First-principles data

At the GGA-PBEsol level, HfSnS2Se2 [No. 8] shows a volume of 24.3 Å³ per atom.
According to SevenNet-0+D3(BJ) (machine-learned potential), ordered W0.75Mo0.25S2 [No. 187] has a volume of 17.3 Å³ per atom.
According to SevenNet-l3i5 (machine-learned potential), NbPtSe2Te2 [P2/m] has a volume of 26.6 Å³ per atom.
According to r²SCAN, LiCuO [No. 15] (pressurized to 2.5 GPa) has a volume of 10.9 Å³ per atom. In the lab, LiCuO (I4/mmm) at ambient pressure shows a volume of 11.50 Å³/atom (diffraction).